First-principles data

MACE-MPA-0 (machine-learned potential) run on GeSiN₂O in Cc finished: enthalpy of formation = -1.19 eV/atom
r²SCAN run on zinc-blende Si₀.₅Ge₀.₅ in F4̄3m, (110) surface plane, 17.8 Å film with H-terminated surfaces finished: surface energy referenced to the bulk and molecular H₂ = 0.241 J/m2
GGA-PBEsol run on rutile osmium dioxide, Os-site vanadium, substitution level 1/8 finished: cell parameter a = 4.488 angstrom, unit-cell edge length c = 3.144 angstrom, mean distance between the dopant and its 6 nearest neighbours = 1.939 angstrom, atomic volume change ΔΩ/Ω_0 = -0.785 %
rev-vdW-DF2 run on ordered Hf₀.₅Zr₀.₅S₂ in C2/m, 2D sheet, N = 2 layers finished: cleavage energy = 0.34 J/m2
r²SCAN run on In5AlAs4P2 in Pmm2 finished: cell parameter a = 4.210 angstrom, b lattice parameter = 12.68 angstrom, unit-cell edge length c = 5.954 angstrom
GGA-PBEsol run on MnCo in P6̄m2, (112̄0) surface plane, 6.1 Å slab (remark: doubtful) finished: work function φ = 4.52 eV
GGA-PBE run on PtInGa in F4̄3m, (110) surface plane, 11.1 Å slab finished: γ_surf = 0.79 J/m2
HSE06@PBE run on Ga2Te5 in I4/m finished: calculated minimum direct band gap = 1.665 eV [observed: Ga2Te5 (I4/m): smallest direct gap = 1.36 eV (film, optical absorption corrected for scattering)]
WC run on ordered Hf₀.₅Zr₀.₅Si in P2₁/m, (010) surface plane, 3.8 Å slab finished: work function φ = 3.75 eV
vdW-DF-C09 run on InGaSe2 in P3m1, sheet, 2 layers finished: E_vac − E_CBM = 4.70 eV
LAK run on Mg₄SnGeSi₂N₈ in P1 finished: calculated largest energy gap near the Fermi level = 3.767 eV, calculated energy of the lowest unoccupied state relative to the highest occupied state = 3.767 eV
GGA-PBEsol run on Al in Fm-3m, (110) surface, 4.3 Å film finished: work function φ = 4.28 eV [observed: work function = 4.28 eV (fcc, (110) face)]
HSE06@PBE run on berndtite (tin disulfide) in P3̄m1, 2D sheet, N = 3 layers finished: calculated bandgap energy = 2.25 eV [observed: SnS2 (P-3m1): band gap = 2.27 eV (monolayer)]
MACE-MPA-0 (machine-learned potential) run on GeSiO4 in P21, neutral O interstitial, 24-atom cell, from the pure elements finished: energy of formation = 1.58 eV
GGA-PBE run on ordered Mg₀.₈Cd₀.₂Se in R3m, (112̄0) surface plane, 8.5 Å slab finished: VBM depth below vacuum = 6.06 eV
GGA-PBEsol run on Sr₂MgIn₃Ag₂ in I4mm finished: crystal density = 6.384 g/cm3, avg. NN distance r_NN = 3.047 angstrom, cell parameter a = 4.961 angstrom, unit-cell edge length c = 16.06 angstrom, mean bond length at the Mg site for 5-fold coordination = 2.930 angstrom, mean bond length at the In site for 5-fold coordination = 3.000 angstrom
DFT-LDA run on BaGaBO₃H₂ in P6₃/m, Ge_B center, with 25% germanium finished: cell spin magnetic moment = 1 μB, maximum spin magnetic moment on a single atom = 0.133 μB
DFT-LDA run on rock-salt tin telluride in Fm3̄m, Sn_Te× center, 32-site supercell (remark: doubtful) finished: cell spin magnetic moment = 0.284 μB, maximum spin magnetic moment on a single atom = 0.063 μB
GGA-PBEsol run on TiTaGe₂Si₂ in F222, (110) surface plane, 6.3 Å slab finished: avg. NN distance r_NN = 2.464 angstrom, film thickness (nucleus to nucleus) = 5.965 angstrom, minimum atomic pair distance r_min = 2.423 angstrom
GGA-PBEsol run on Rb₂PdAgF₆ in I4/mmm, (100) surface plane, 12.2 Å slab finished: work function φ = 5.35 eV
MACE-MPA-0 (machine-learned potential) run on Pb2ZrTiO6 in I4mm finished: enthalpy of formation = -2.52 eV/atom
PBE+D3(BJ) run on WMoS₂Se₂ in Pm, W_Mo× center (next to 1 S and 5 Se), 24-site supercell finished: average outward movement of the atoms coordinating the defect site = 0.004 angstrom, maximum change in position of a host atom = 0.005 angstrom
PET-OMAD-S (machine-learned potential) run on calcium plumbate in Pbam, (010) surface plane, 19.8 Å slab finished: γ_surf = 1.08 J/m2
GGA-PBEsol run on Sn₂SiGe₃ in P3m1 finished: enthalpy of formation = 0.06 eV/atom